Computed values

At the PBEsol level, GaScLi2Te4 (space group #82) (remark: without LO-TO splitting) shows a top zone-centre optical mode of 308 cm⁻¹.

At the MACE-MPA-0 (machine-learned potential) level, TiScP2 (space group #166) (remark: without LO-TO splitting) shows a top zone-centre optical mode of 362 cm⁻¹.

At the r2SCAN+rVV10 level, AsCrF6 (space group #148) shows a hole effective mass (harmonic mean over directions) of 3.188 m_0 and a largest local magnetic moment (spin contribution) of 2.551 Bohr magnetons.

According to LDA, ordered AuAl0.5Ga0.5S2 (space group #82) has a calculated VBM–CBM gap of 0.26 eV.

At the MACE-MPA-0 (machine-learned potential) level, ZrTiPd (space group P4/nmm) shows an arithmetic mean of the Voigt and Reuss shear moduli of 35.23 GPa, a Hill-averaged Young's modulus of 96.49 GPa, an elastic stiffness c11 of 163.2 GPa, an elastic stiffness c12 of 86.21 GPa, an elastic stiffness c13 of 113.7 GPa and an elastic stiffness c33 of 159.5 GPa.

At the PET-OMat-S+D3(BJ) (machine-learned potential) level, BaSrTe2 (space group P4/mmm) shows a cell volume per atom of 39.8 Å^3/atom.

At the HSE06 level, CuLaSi2 (space group #166) shows a calculated VBM–CBM gap of 0.00 eV.

According to SevenNet-l3i5 (machine-learned potential), karrooite (MgTi2O5) (space group Cmcm) (remark: without LO-TO splitting) has a top zone-centre optical mode of 752 cm⁻¹. Experimentally, it has a highest zone-centre phonon of 784 cm⁻¹ (at room temperature, by Raman spectroscopy, on a powder).

According to HSEsol, SnTi3 (space group #221) (+1% uniaxial strain along [111]) has an electronic density of states near the Fermi level (within about 0.2 eV) of 0.824 states/eV per atom, an elastic strain energy of 1.402 meV per atom and a uniaxial stress (tension positive) of 2.512 GPa.

At the PET-MAD-S 1.6 (machine-learned potential) level, NaTaAs2 (space group I-42d) shows a cell volume per atom of 29.4 Å^3/atom.

According to PBE0, SrZrSi2O7 (space group C2) has a calculated minimum direct energy gap of 7.350 eV.

According to MACE-MPA-0 (machine-learned potential), PbSiO4 (space group #17) has a formation energy per atom of -1.79 eV/atom.

According to PBEsol, B7N4P3 (space group I-4m2) (at 1.5 GPa) has a lowest q = 0 optical phonon frequency ν_opt (minus sign if imaginary) of 186.6 cm⁻¹, a directionally averaged lattice thermal conductivity κ_L at 300 K of 120.7 W/m·K, a lattice thermal conductivity κ_⊥ (normal to c) at 300 K of 147.1 W/m·K and an average lattice thermal conductivity of the isotopically pure crystal at 300 K of 130.9 W/m·K.

According to LDA, PbBrI (space group #166) (-1% biaxial strain in the (0001) plane) has a lowest q = 0 optical phonon frequency ν_opt (minus sign if imaginary) of 17.93 cm⁻¹.

According to rev-vdW-DF2, Ga2Ag2Y (space group #139) has a cell volume per atom of 19.9 Å^3/atom.

At the PBEsol level, Mg3SnS4 (space group P4/mmm) shows an electronic density of states near the Fermi level (within about 0.2 eV) of 0.023 states/eV per atom.